First-principles data

- PdCrO2 (C2/m), +1.5% biaxial strain in the (001) plane: DFT-PBE average DOS within approximately ±0.4 eV of the Fermi level 0.316 states/eV per atom, largest single-site spin moment (m_max) 2.664 μ_B, strain energy 3.508 meV per atom, mean biaxial stress (tension positive) 3.513 GPa [measured: PdCrO2 (R-3m): ordered moment = 2.2 μB (for Cr, at 2 K, by neutron diffraction, on a single crystal)]
- NiAs-type CuSn: LAK atomic volume 20 Å³/atom [measured: volume = 19.33 Å³/atom (diffraction)]
- Mg2Hg2SeTe3 (Pm): DFT (LDA) ΔH_f -0.5 eV/atom
- TiFe (Pm-3m), at 4 GPa: DFT-PBE (remark: doubtful) average DOS within approximately ±0.2 eV of the Fermi level 0.276 states/eV per atom
- AlPS4 (I222), (001)-plane biaxial strain: +2.4%: MACE-MPA-0+D3(BJ) (machine-learned potential) (remark: doubtful: it relaxed to a cell whose proportions differ from the given one's by over 8%; without LO-TO splitting) ω_max(Γ) 562 cm⁻¹
- Hf2ZrTiSi4 (Pm): DFT-r2SCAN average DOS within approximately ±0.2 eV of the Fermi level 0.246 states/eV per atom
- rutile (TiO2): DFT-r2SCAN lowest q = 0 optical phonon frequency ν_opt (minus sign if imaginary) 76.95 cm⁻¹
- wurtzite CdSe (P63mc): DFT-HSE06 calculated minimum direct energy gap 1.657 eV [measured: band gap = 1.7 eV (bulk)]
- ThRh2 (P63/mmc), at 6 GPa: DFT-PBEsol (remark: without LO-TO splitting) ω_max(Γ) 168 cm⁻¹
- Al4P2AsN (Pmm2), at 1.5 GPa: DFT-PBE cell parameter a 3.700 Å, b lattice parameter 7.546 Å, unit-cell parameter c 5.155 Å, mass density 2.986 g/cm^3, average nearest-neighbor distance ⟨d_NN⟩ 2.157 Å, average distance from the N site to its 4 nearest neighbors 2.006 Å
- InBN2 (P3m1): rev-vdW-DF2 ΔH_f 0.5 eV/atom
- PbZr2CGe2 (I-4m2): DFT-PBEsol ΔH_f 0.1 eV/atom
- ordered GaSe0.25S0.75 (P3m1), (0001)-plane biaxial strain: +1%: PBE+D3(BJ) (remark: without LO-TO splitting) ω_max(Γ) 343 cm⁻¹
- PdPtS2 (Pmmm), Pmmm order with 33% unlike pairs: DFT-PBEsol calculated band gap 0.0 eV
- Ni4FeRu3 (R-3m), at 7.5 GPa: LAK net magnetic moment μ 1.0 Bohr magnetons per atom
- quartz (SiO2) (P3221), (0001)-plane biaxial strain: +0.8%: PET-OMat-S (machine-learned potential) strain energy 0.481 meV per atom, mean biaxial stress (tension positive) 0.716 GPa
- B20 MnSi: DFT-PBEsol average DOS within approximately ±0.2 eV of the Fermi level 0.674 states/eV per atom, spin polarization P close to the Fermi level -38.30 %, largest single-site spin moment (m_max) 0.951 μ_B [measured: ordered moment = 0.4 μB (B20, for Mn, approximate, helical ordered state)]
- InGaAlAs3 (P3m1), (0001)-plane biaxial strain: -4.5%: B3LYP calculated minimum direct energy gap 0.954 eV
- Ba2TiSnO6 (P4/mmm), +2.4% uniaxial strain along [001], other dimensions held: DFT-PBE electron effective mass 0.28 m_0
- Al2Se2Te (R3m): r²SCAN+D3(BJ) average DOS within approximately ±0.2 eV of the Fermi level 0.194 states/eV per atom
- HfGeSi (F222): PET-OMat-S (machine-learned potential) Hill-averaged shear modulus G_H 84.13 GPa, isotropic Young's modulus in the Voigt–Reuss–Hill (VRH) scheme 205.7 GPa, ν_VRH 0.223, polycrystalline longitudinal sound velocity 5.106 km/s, transverse acoustic velocity v_T in polycrystalline form 3.050 km/s, elastic-constant Debye temperature T_D 390.2 K
- CuAlCl4 (Cmmm): PBE+D3(BJ) mass density 3.142 g/cm^3, average nearest-neighbor distance ⟨d_NN⟩ 2.341 Å, cell parameter a 7.836 Å, b lattice parameter 8.948 Å, unit-cell parameter c 3.502 Å, average distance from the Cl site to its first coordination shell 2.351 Å
- AlNi (P4/mmm), using the AlCu cell parameters: DFT-PBEsol bulk modulus K 108 GPa [measured: unstrained AlNi (Pm-3m): bulk modulus = 158 GPa]
- Sr3HfTi2O9 (Cmmm), (001)-plane biaxial strain: +1%: MACE-MPA-0 (machine-learned potential) strain energy 2.761 meV per atom, mean biaxial stress (tension positive) 3.341 GPa